Calculations on the (010) surface of Ni2Cu3Al5 [Cm] (4.0 Å film) with DFT-r2SCAN yield a work function of 4.62 eV.
With PBE+D3, we obtain for the (11-20) surface of Ga2AlP2As [P3m1] (3.9 Å film) a calculated band gap of 1.91 eV.
With Stillinger-Weber (force field), we obtain for Cd2TeSe [P-4m2] an elastic Debye temperature of 216.5 K.
Calculations on the (11-20) facet of Hf2CN [R-3m, no. 166] (9.7 Å thick) with DFT-PBE yield a calculated band gap of 0.00 eV.
When In0.5Al0.5N (alloy, wurtzite, P63mc) is measured, the optical gap is 2.56 eV (film, sputtered on sapphire, degenerate n-type 10^20-10^21 cm-3, Burstein-Moss shifted). With DFT (LDA), we obtain for Pb at the Al position in ordered In0.5Al0.5N [R3m, no. 160] (sublattice concentration 1/7) (remark: doubtful) a calculated widest gap near the Fermi level of 0.559 eV.
Calculations on AlScO3 [R3c, no. 161] with DFT-PBEsol yield a lattice constant a of 5.067 Å and a lattice constant c of 13.17 Å.
With DFT-PBE, we obtain for ordered FeTe1.75S0.25 [R3, no. 146] a density of states within about 0.4 eV of the Fermi level of 0.355 states/eV per atom and an energy of mixing from FeTe2 and FeS2 in the Pa-3 structure of 56.57 meV/atom.
Calculations on Hf3SeS5 [P31m, no. 157] with PET-OMAD-S+D3(BJ) (machine-learned potential) yield a volume of 20.7 Å³/atom.
Experimentally, SnCsI3 (Pnma) has a volume of 43.59 Å³/atom (300 K, diffraction). With DFT-PBE, we obtain for SnCsI3 [Pnma, no. 62] a volume of 47.3 Å³/atom.
Calculations on the (11-20) facet of GaIn2As2Sb [P3m1, no. 156] (8.6 Å thick) with DFT-PBEsol yield an ionization potential of 4.77 eV.
Calculations on B at the N position (next to 3 Ti and 3 W) in WTaTi2N4 [P3m1, no. 156] (sublattice concentration 1/16) with WC yield a density of states within about 0.4 eV of the Fermi level of 0.436 states/eV per atom.
With DFT-r2SCAN, we obtain for Ge at the P position in HfPN3 [Amm2, no. 38] (sublattice concentration 1/6) a substitution energy of 2.13 eV.
With DFT-r2SCAN, we obtain for ordered Si6Sn0.5Ge0.5C5 [Amm2, no. 38] a volume of 11.8 Å³/atom.
With PET-OMat-S (machine-learned potential), we obtain for the (110) facet of WGeSi [I4mm, no. 107] (7.0 Å thick) a surface energy of 1.74 J/m2.
Calculations on Hf at the Bi position in rhombohedral double perovskite TaBiBa2O6 (sublattice concentration 1/4) with DFT-PBE yield a lattice constant a of 6.088 Å, a lattice constant c of 14.76 Å, a mean distance from the doped site to its 6 nearest neighbours of 2.164 Å and a change in volume per atom of -2.851 %.
With DFT-PBEsol, we obtain for the (100) facet of SnRb2O2 [P212121, no. 19] (11.8 Å thick) (remark: doubtful: it includes the strain energy of another functional's geometry) a surface energy of 0.13 J/m2.